| compound | symmetry | case | method | remark | result | expt. |
|---|---|---|---|---|---|---|
| FeNi2 | I4/mmm | - | PET-OMat-S (machine-learned potential) | - | volume 11.0 Å³/atom | - |
| Au2O3 | Fdd2 | (010)-oriented surface, 6.4 Å thick | PBEsol | - | mean distance to the nearest neighbour 1.984 Å; distance between the film's outermost nuclei 5.222 Å; shortest distance between two atoms 1.966 Å | - |
| HfGe2Si3N8 | Pm | - | PBEsol | doubtful | hole mass (harmonic mean over directions) 1.530 m_e | - |
| SnSiO4 | Cmmm | (010) surface, 9.6 Å film | LDA | - | mean distance to the nearest neighbour 1.831 Å; distance between the film's outermost nuclei 8.674 Å; shortest distance between two atoms 1.710 Å | - |
| PbGeCSi | P3m1 | (11-20) surface, 7.6 Å film | PET-OMat-S (machine-learned potential) | - | surface energy 0.71 J/m2 | - |
| Li4AgCuBi2 | R3m | - | vdW-DF2 | doubtful | density of states within about 0.4 eV of the Fermi level 0.092 states/eV per atom | - |
| ZrO2 | - | film, in (010) orientation,, ~8 Å thick | revPBE | - | electron affinity 1.54 eV | - |
| BaSb2O6 | P-31m | neutral O vacancy, 27-atom cell | PBEsol+D3(BJ) | - | calculated widest gap near the Fermi level 1.573 eV; calculated gap between filled and empty levels 1.573 eV | - |
| ordered Ge0.5Sn0.5O2 | Cmmm | - | HSE06@PBE | - | calculated band gap 2.76 eV | - |
| alpha-SnO | P4/nmm | F substituting for O, 1 in 16 | rVV10 | - | substitution energy -0.06 eV | - |
| ordered Sc0.5Al0.5N | C2/m | - | WC | - | calculated band gap 0.68 eV | - |
| MnZnPd2 | Pmmm | (110)-oriented surface, 9.0 Å thick | PW91 | - | density of states within about 0.2 eV of the Fermi level 0.390 states/eV per atom; spin polarisation near the Fermi level -16.87 %; largest spin moment on one atom 4.050 μB | - |
| IrCo4 | C2/m | (001)-oriented surface, 10.7 Å thick | PBE | - | net moment 1.50 μB/atom | - |
| ordered W0.5Mo0.5 | Cmmm | - | PBE | - | energy of formation 0.00 eV/atom | - |
| ordered Ga0.2Al0.8As | Imm2 | (100)-oriented surface, 6.0 Å thick | PBE | - | electron affinity 5.02 eV | - |
| ordered CoGe0.5Si0.5 | P21 | - | MACE-MPA-0 (machine-learned potential) | - | energy of formation -0.39 eV/atom | - |
| hexagonal Ag2O | - | neutral silver-site vacancy, 27-atom supercell, O-rich conditions | PBE | - | defect formation energy 1.23 eV | - |
| InSbTe3 | - | two-dimensional crystal | LAK | doubtful: it includes the strain energy of another functional's geometry | energy of formation -0.18 eV/atom | - |
| In3Se2S | Cm | two-dimensional crystal, 2-layer | rev-vdW-DF2 | doubtful | ionization energy 6.05 eV | - |
| K2PbPCl | Cmmm | - | PBE | - | lattice constant a 6.522 Å; lattice constant b 10.14 Å; mean distance from Cl to its 6 nearest neighbours 3.168 Å | - |
| zinc-blende BeSe | F-43m | - | GW (G₀W₀@PBE) | - | calculated band gap 3.70 eV | band gap = 4.0 eV |
| Ti4CN | Cmmm | neutral carbon-site vacancy, 24-atom cell, μ_i = μ_i(pure element) | PBE | doubtful: it includes the strain energy of another functional's geometry | defect formation energy 2.43 eV | - |
| Sr2Ca2Bi2O | Imm2 | (100) surface, 9.6 Å film | PBE+D3 | - | ionization energy 2.38 eV | - |
| LuGaAl6O12 | R3 | - | PBE | - | hole mass (harmonic mean over directions) 3.663 m_e; energy of mixing from GaAl3O6 and LuAl3O6 in the R-3 structure 1.087 meV/atom | - |
| HfZrZn2 | Cmm2 | - | PBEsol | - | volume 17.6 Å³/atom | - |
| cuprite (Cu2O) | - | (111)-oriented surface, 5.0 Å thick | PBEsol | - | ionization energy 5.32 eV | ionisation energy = 5.62 eV (cuprite, simple cubic, (111) face, 300 K, photoemission with 6 eV laser light) |
| norsethite BaMgC2O6 | R-3m | - | HSE06@PBE | - | calculated smallest direct gap 6.258 eV | - |
| TaNb2N3 | P-6m2 | oxygen-for-nitrogen substitution (next to 6 Nb), x_O = 8.33% | PBEsol | - | density of states within about 0.4 eV of the Fermi level 0.104 states/eV per atom | - |
| BiSb5Te9 | Cm | two-dimensional crystal, number of layers: 1 | r2SCAN+D3(BJ) | - | electron affinity 4.21 eV | - |
| Al2B3N5 | Cm | silicon-for-boron substitution (site 2 of 3), x_Si = 11.1% | PBEsol | - | lattice constant a 9.138 Å; lattice constant b 2.783 Å; lattice constant c 6.936 Å; mean distance from the doped site to its 4 nearest neighbours 1.761 Å; change in volume per atom 3.015 % | - |
| OsSi | R3 | neutral Si vacancy (4-fold site), under +1% of biaxial strain in the (111) plane, 32-atom cell, Si-rich | MACE-MPA-0 (machine-learned potential) | - | defect formation energy 2.14 eV | - |
| Nb2CP MAX phase | - | - | PBEsol | - | energy of formation -0.90 eV/atom | - |